{"compound": "SiS2", "space_group": "P42/nmc", "method": "HSE06+BSE", "589 nm refractive index with excitonic contributions included": 2.449}
{"compound": "barium titanium nitride (BaTiN2)", "space_group": "I-42d", "method": "r2SCAN+D3(BJ)-ATM", "mean clamped-ion dielectric constant": 6.981, "static refractive index n(0) averaged over directions": 2.642, "birefringence Δn (n_e − n_o)": -0.137}
{"compound": "cesium rubidium lanthanum oxide (CsRbLa2O4)", "space_group": "P-6m2", "system": "+1.5% equibiaxial strain in (0001)", "method": "DFT (r2SCAN)", "minimum optical phonon frequency ω_min at the Γ point (imaginary modes negative) [cm-1]": 34.22, "mean clamped-ion dielectric constant": 3.693, "static refractive index n(0) averaged over directions": 1.922, "birefringence Δn (n_e − n_o)": -0.124}
{"compound": "Zr2PbGeS6Se2", "space_group": "Cm", "method": "vdW-DF3-opt1", "orientationally averaged effective hole mass (harmonic average) [m₀]": 0.414}
{"compound": "magnesium cadmium molybdenum nitride (MgCdMo2N4)", "space_group": "P-3m1", "method": "PET-OMat-S (machine-learned potential)", "mean atomic volume [Å³/atom]": 10.7}
{"compound": "BP", "space_group": "P6_3/mmc", "observed": "BP (F-43m): formation enthalpy -0.5984 eV/atom (298 K, fluorine combustion calorimetry)", "method": "PET-OMat-S (machine-learned potential)", "formation energy [eV per atom]": 0.81}
{"compound": "intermetallic InSn", "space_group": "P4/mmm", "system": "uniaxial strain ∥ [100]: +2%", "method": "DFT (r2SCAN)", "remark": "doubtful: the k-mesh, or the interpolation on it, may be too coarse", "strain energy [meV atom⁻¹]": 2.520, "longitudinal stress in uniaxial tension (+) or compression (−) [GPa]": 1.328}
{"compound": "NbV2S6", "space_group": "R-3", "method": "v2-sregTM", "N(E) within ~0.2 eV of E_F [states/eV per atom]": 0.589, "spin polarization P close to the Fermi level [%]": 45.63, "max. atomic spin moment m_s [μB]": 1.078}
{"compound": "intermetallic Y2Au2Al", "space_group": "Cmmm", "method": "hybrid DFT (HSE06)", "mean atomic volume [Å³/atom]": 22.5}
{"compound": "In3GaP3Bi", "space_group": "Cm", "method": "DFT (PBEsol)", "mean atomic volume [Å³/atom]": 26.6}
{"compound": "Ba2OBrI", "space_group": "C2/m", "method": "SevenNet-l3i5 (machine-learned potential)", "mean atomic volume [Å³/atom]": 40.6}
{"compound": "Zn6SeS5", "space_group": "P-62m", "method": "DFT (r2SCAN)", "calculated energy band gap [eV]": 0.67}
{"compound": "CrTiSiC3", "space_group": "P3m1", "method": "MACE-MPA-0 (machine-learned potential)", "remark": "without LO-TO splitting", "ω_max(Γ) [cm-1]": 620}
{"compound": "BN", "space_group": "P-6m2", "observed": "optical gap 6.04 eV (deep-UV cryogenic micro-photoluminescence of the exciton)", "method": "hybrid DFT (HSE06)", "calculated energy band gap [eV]": 5.67}
{"compound": "titanium tungsten boride (Ti2WB6)", "space_group": "R-3m", "method": "HISS", "calculated energy band gap [eV]": 0.00}
{"compound": "In2BiSbSe4Te2", "space_group": "Cm", "method": "rVV10", "remark": "without LO-TO splitting", "ω_max(Γ) [cm-1]": 171}